First-principles data

According to PBEsol, ScCrInC (space group #187) has a density of 6.309 g/cm3, an average nearest-neighbour interatomic distance of 2.307 Å, a unit-cell edge length a of 3.111 Å, a unit-cell parameter c of 14.06 Å and an average Cr-site bond length (3 nearest neighbors) of 2.002 Å.

According to PBE, K2WCl6 (space group #225) has a density of 3.146 g/cm3, an average nearest-neighbour interatomic distance of 2.639 Å, a unit-cell edge length a of 10.01 Å and an average K-site bond length (12 nearest neighbors) of 3.540 Å. As measured, K2WCl6 (Fm-3m) has a = 9.88 Å (K2PtCl6 type).

At the r²SCAN level, ordered Sc0.75In0.25N (space group #139) shows a density of 5.383 g/cm3 and an average nearest-neighbour interatomic distance of 2.248 Å.

According to PBE+D3(BJ), Zr2S2SeTe (space group #6) has a density of 5.164 g/cm3, an average nearest-neighbour interatomic distance of 2.605 Å, a unit-cell edge length a of 6.297 Å, a unit-cell parameter b of 3.613 Å, a unit-cell parameter c of 12.82 Å and a cell angle beta (conventional cell) of 92.16 deg.

According to r²SCAN, ordered Sc0.5Al0.5N (space group #166) has a density of 4.227 g/cm3 and an average nearest-neighbour interatomic distance of 2.114 Å.

At the PBE level, FeVO4 (space group #65) (remark: not the ground state) shows a density of 4.694 g/cm3, an average nearest-neighbour interatomic distance of 1.882 Å, a unit-cell edge length a of 6.405 Å, a unit-cell parameter b of 6.756 Å, a unit-cell parameter c of 2.792 Å and an average Fe-site bond length (6 nearest neighbors) of 1.966 Å. In the lab, FeVO4 (P-1) shows a density of 3.68 g/cm³.

According to PBE+D3(BJ), In2B4Sb3P3 (space group #38) has a density of 5.040 g/cm3, an average nearest-neighbour interatomic distance of 2.112 Å, a unit-cell edge length a of 5.840 Å, a unit-cell parameter b of 3.257 Å, a unit-cell parameter c of 25.33 Å and an avg. 1NN shell distance (Sb site) of 2.183 Å.

At the PBE level, W3AlC2 (space group P63/mmc) shows a density of 13.24 g/cm3, an average nearest-neighbour interatomic distance of 2.244 Å, a unit-cell edge length a of 3.057 Å, a unit-cell parameter c of 18.67 Å and an avg. 1NN shell distance (W site) of 2.152 Å.

According to PBEsol, CsSrF3 (space group #221) has a density of 4.340 g/cm3, an average nearest-neighbour interatomic distance of 2.564 Å, a unit-cell edge length a of 4.735 Å and an average Sr-site bond length (6 nearest neighbors) of 2.368 Å. In the lab, CsSrF3 (Pm-3m) shows a = 4.75 Å.

At the r2SCAN+rVV10 level, CaSn2ZnO4 (space group P4mm) shows a density of 5.722 g/cm3, an average nearest-neighbour interatomic distance of 2.130 Å, a unit-cell edge length a of 3.922 Å, a unit-cell parameter c of 7.675 Å and an average Ca-site bond length (4 nearest neighbors) of 2.250 Å.

According to rev-vdW-DF2, NbMoSe2Te2 (space group #187) has a density of 7.136 g/cm3, an average nearest-neighbour interatomic distance of 2.669 Å, a unit-cell edge length a of 3.494 Å, a unit-cell parameter c of 13.25 Å and an average Nb-site bond length (6 nearest neighbors) of 2.615 Å.

At the PBEsol level, CdSSe4 (space group #31) shows a density of 3.904 g/cm3, an average nearest-neighbour interatomic distance of 2.354 Å, a unit-cell edge length a of 7.586 Å, a unit-cell parameter b of 7.407 Å, a unit-cell parameter c of 6.970 Å and an avg. 1NN shell distance (Se site) of 2.327 Å.

At the PBEsol level, In2PAs (space group P3m1) (P3m1 order with 38% unlike pairs) shows a density of 5.203 g/cm3, an average nearest-neighbour interatomic distance of 2.575 Å, a unit-cell edge length a of 4.222 Å and a unit-cell parameter c of 27.75 Å.

At the PBE+D3(BJ) level, ZrSiS (space group #129) shows a density of 5.059 g/cm3, an average nearest-neighbour interatomic distance of 2.587 Å, a unit-cell edge length a of 3.521 Å, a unit-cell parameter c of 8.017 Å and an average S-site bond length (4 nearest neighbors) of 2.635 Å. In the lab, it shows a density of 4.91 g/cm³ (tetragonal, directly measured density) and a = 3.544 Å (tetragonal).

At the PBEsol level, NaCl-type PrAs shows a density of 6.919 g/cm3, an average nearest-neighbour interatomic distance of 2.959 Å, a unit-cell edge length a of 5.917 Å and an average Pr-site bond length (6 nearest neighbors) of 2.959 Å. Experiment gives PrAs (Fm-3m) a density of 6.606 g/cm³ (NaCl type) and a = 6.01 Å (NaCl type, 298 K).

According to PBE+D3(BJ), MoTaS4 (space group #187) has a density of 6.218 g/cm3, an average nearest-neighbour interatomic distance of 2.433 Å, a unit-cell edge length a of 3.227 Å, a unit-cell parameter c of 12.00 Å and an average Ta-site bond length (6 nearest neighbors) of 2.450 Å.

At the PBE level, ordered Sc0.8Al0.2N (space group #12) shows a density of 4.207 g/cm3, an average nearest-neighbour interatomic distance of 2.187 Å, a unit-cell edge length a of 10.39 Å, a unit-cell parameter b of 3.136 Å, a unit-cell parameter c of 7.682 Å and a cell angle beta (conventional cell) of 119.2 deg.

At the PBE level, AuGaBi2 (space group #156) shows a density of 8.579 g/cm3, an average nearest-neighbour interatomic distance of 2.788 Å, a unit-cell edge length a of 4.377 Å, a unit-cell parameter c of 7.989 Å and an average Au-site bond length (4 nearest neighbors) of 2.813 Å.

At the PBEsol level, CuAu-ordered In0.5Ga0.5Sb shows a density of 5.628 g/cm3, an average nearest-neighbour interatomic distance of 2.707 Å, a unit-cell edge length a of 4.468 Å, a unit-cell parameter c of 6.326 Å and an average Sb-site bond length (4 nearest neighbors) of 2.739 Å.

According to PBEsol, Li4Ag2ZnGa (space group R3m) has a density of 5.310 g/cm3, an average nearest-neighbour interatomic distance of 2.662 Å, a unit-cell edge length a of 4.373 Å, a unit-cell parameter c of 21.44 Å and an average Ga-site bond length (8 nearest neighbors) of 2.676 Å.

According to PBE+D3(BJ), CdB2I8 (space group P-3m1) has a density of 4.294 g/cm3, an average nearest-neighbour interatomic distance of 2.315 Å, a unit-cell edge length a of 7.602 Å, a unit-cell parameter c of 8.879 Å and an average Cd-site bond length (6 nearest neighbors) of 3.053 Å.

According to PBEsol, cubic NbN has a density of 8.464 g/cm3, an average nearest-neighbour interatomic distance of 2.189 Å, a unit-cell edge length a of 4.378 Å and a minimum nearest-neighbour distance for Nb of 2.189 Å. In experiments on it, the density is 8.41 g/cm³ (fcc, from lattice parameter) and a = 4.388 Å (δ, NaCl type, N-deficient, NbN0.88-NbN0.98).

According to rev-vdW-DF2, ScBN2 (space group #59) has a density of 3.628 g/cm3, an average nearest-neighbour interatomic distance of 1.661 Å, a unit-cell edge length a of 2.832 Å, a unit-cell parameter b of 4.711 Å, a unit-cell parameter c of 5.748 Å and an average Sc-site bond length (3 nearest neighbors) of 2.062 Å.

At the PBEsol level, CsSn2PCl6 (space group #123) shows a density of 3.337 g/cm3, an average nearest-neighbour interatomic distance of 2.883 Å, a unit-cell edge length a of 5.318 Å, a unit-cell parameter c of 10.80 Å and an average Cs-site bond length (12 nearest neighbors) of 3.720 Å.